## Hg2 In1 Li1 S2 Se2 (space group P-4), 2:2 superlattice
MACE-MPA-0 (machine-learned potential) results
formation energy per atom: -0.54 eV per atom

## Pt3Rh3Mg4In2 (space group Pmma), 2 + 2 superlattice
GGA-PBEsol results
cell volume per atom: 15.5 Å³/atom

## Ca1 Cu1 La1 Se3 (space group P21/m)
r²SCAN results
formation energy per atom: -1.75 eV per atom

## As1 Ca1 Eu1 Mg1 P1 (space group Cmc21)
GGA-PBEsol results
magnetization M: 1.40 Bohr magnetons per atom

## N2 Sn1 Sr1 (space group I-42d)
GLLB-SC results
direction-averaged hole mass mh (harmonic mean): 1.012 m₀

## Co2 Ir2 Rh1 (space group P4/n), 2:2 superlattice
PET-OMat-S (machine-learned potential) results
modulus of rigidity (Hill average): 142.1 GPa
Young's modulus (Voigt–Reuss–Hill average): 346.8 GPa
ν_VRH: 0.220
polycrystalline P-wave velocity: 5.079 km s⁻¹
polycrystalline transverse sound velocity: 3.042 km s⁻¹
Debye temperature ΘD from the average sound velocity: 425.2 K

## ordered InP0.5As0.25Sb0.25 (space group I-4)
SevenNet-0 (machine-learned potential) results
modulus of rigidity (Hill average): 16.26 GPa
Young's modulus (Voigt–Reuss–Hill average): 43.39 GPa
single-crystal elastic constant C11: 62.19 GPa
single-crystal elastic constant C12: 34.49 GPa
single-crystal elastic constant C13: 35.09 GPa
single-crystal elastic constant C33: 59.58 GPa

## Al1 K2 Rh1 S3 Se1 (space group Cm), 1:1 superlattice
r²SCAN results
theoretical bandgap: 1.57 eV

## Ca1 Pt2 Sb2 (space group P4/nmm)
PET-MAD-S 1.6 (machine-learned potential) results
formation energy per atom: -0.77 eV per atom

## Ge1 Ho1 Ti1 (space group P4/nmm)
r²SCAN results
theoretical bandgap: 0.00 eV

## MnCoSi (space group Pnma)
optB88-vdW results
DOS within ~0.4 eV of EF: 0.772 states/eV per atom
spin polarization near the Fermi level: -15.52 %
largest local spin magnetic moment μ_spin: 2.655 μB
experimental value: ordered moment = 2.6 μB (for Mn, 4.2 K, neutron diffraction)

## ordered Mg2.5Cd2.5Y (space group Pmmm), 1:1 superlattice
GGA-PBEsol results
formation energy per atom: -0.19 eV per atom